{"compound": "orthorhombic zinc silicon nitride", "system": "on the r2SCAN structure", "method": "LC-ωPBE", "calculated smallest direct gap [eV]": 10.69}
{"compound": "vacancy-ordered double perovskite rubidium hexabromotellurate", "space_group": "Fm-3m, cubic", "system": "on the r2SCAN+rVV10 structure", "method": "r2SCAN0", "calculated smallest direct gap [eV]": 3.51}
{"compound": "Ba2GdInSe5", "space_group": "Cmc2_1, orthorhombic", "system": "on the r2SCAN+rVV10 structure", "method": "mBJ", "calculated smallest direct gap [eV]": 1.59, "expt.": "band gap = 2.24 eV (diffuse reflectance)"}
{"compound": "CsYCdSe3", "space_group": "Cmcm", "system": "on the r2SCAN+rVV10 structure", "method": "G₀W₀@r2SCAN", "calculated smallest direct gap [eV]": 3.78, "expt.": "optical gap = 2.54 eV (for light along the 11.1 Å axis, at an unstated temperature, by optical absorption, on a single crystal)"}
{"compound": "AlSb", "space_group": "F-43m", "system": "on the r2SCAN+rVV10 structure", "method": "evGW0", "calculated smallest direct gap [eV]": 2.59, "expt.": "smallest direct gap = 2.22 eV (zincblende)"}
{"compound": "chalcostibite copper antimony disulfide", "system": "on the r2SCAN+rVV10 structure", "method": "DD-RSH-CAM with spin-orbit coupling", "calculated smallest direct gap [eV]": 1.79, "expt.": "smallest direct gap = 1.45 eV (powder, diffuse reflectance)"}
{"compound": "Sm4GaSbS9", "space_group": "Aea2, orthorhombic", "method": "r2SCANh", "remark": "4f levels left out", "calculated smallest direct gap [eV]": 3.18, "expt.": "band gap = 2.23 eV (orthorhombic)"}
{"compound": "LiNO3 (lithium nitrate)", "space_group": "R-3c, rhombohedral", "method": "HSE06+D3", "calculated smallest direct gap [eV]": 5.69}
{"compound": "calcite-type vanadium borate", "method": "r²SCAN", "calculated smallest direct gap [eV]": 0.42}
{"compound": "BaMgF4", "space_group": "Cmc21", "method": "B3LYP", "calculated smallest direct gap [eV]": 9.37, "expt.": "optical gap = 9.5 eV (absorption onset from transmission and excitation spectra)"}
{"compound": "Bi12TiO20", "space_group": "I23, cubic", "method": "r2SCAN0", "calculated smallest direct gap [eV]": 5.04}
{"compound": "Cs3Cu2I5", "space_group": "Pnma", "system": "on the r2SCAN+rVV10 structure", "method": "PBE0", "calculated smallest direct gap [eV]": 4.56, "expt.": "band gap = 3.8 eV (single crystal)"}
{"compound": "orthorhombic dicalcium germanide", "system": "on the r2SCAN structure", "method": "G₀W₀@r2SCAN", "calculated smallest direct gap [eV]": 0.95}
{"compound": "AgAsSe2", "space_group": "R-3m, rhombohedral", "method": "PBE0", "calculated smallest direct gap [eV]": 1.68, "expt.": "AgAsSe2 (rocksalt (B1), Fm-3m): band gap = 0.9 eV"}
{"compound": "CeWO4Cl", "space_group": "Pc", "method": "HSEsol", "calculated smallest direct gap [eV]": 2.61}
{"compound": "Sm2O3", "space_group": "C2/m", "system": "on the r2SCAN structure", "method": "LC-ωPBE", "remark": "4f levels left out", "calculated smallest direct gap [eV]": 10.87, "expt.": "Sm2O3 (B-form, C2/m): optical gap = 5.04 eV (film, 298 K, UV absorption edge)"}
{"compound": "WCl6", "space_group": "R-3", "method": "SCAN", "calculated smallest direct gap [eV]": 2.00}
{"compound": "NaBaP3O9", "space_group": "P2_12_12_1, orthorhombic", "system": "on the r2SCAN structure", "method": "an optimally tuned hybrid with spin-orbit coupling", "calculated smallest direct gap [eV]": 9.71}
{"compound": "rhombohedral silver tantalate", "space_group": "R3c, rhombohedral", "system": "on the r2SCAN structure", "method": "HSE", "calculated smallest direct gap [eV]": 3.55}
{"compound": "CdCl2 (cadmium chloride)", "space_group": "R-3m, rhombohedral", "system": "on the r2SCAN+rVV10 structure", "method": "DD-RSH-CAM with spin-orbit coupling", "calculated smallest direct gap [eV]": 6.75, "expt.": "band gap = 6.4 eV (single crystal, near-normal-incidence reflectance)"}
{"compound": "B1 rubidium chloride", "system": "on the r2SCAN+rVV10 structure", "method": "G₀W₀@r2SCAN", "calculated smallest direct gap [eV]": 8.33, "expt.": "band gap = 8.2 eV (NaCl type)"}
{"compound": "rock-salt PbTe", "space_group": "Fm-3m", "system": "on the r2SCAN+rVV10 structure", "method": "QSGW", "calculated smallest direct gap [eV]": 1.31, "expt.": "smallest direct gap = 0.32 eV (rocksalt, 300 K, direct)"}
{"compound": "FeSi-type osmium monosilicide", "space_group": "P2_13, cubic", "system": "on the r2SCAN structure", "method": "r2SCAN0", "calculated smallest direct gap [eV]": 1.96, "expt.": "band gap = 0.34 eV (direct)"}
{"compound": "NaB3O5", "space_group": "P21/c", "method": "HSEsol", "calculated smallest direct gap [eV]": 7.07}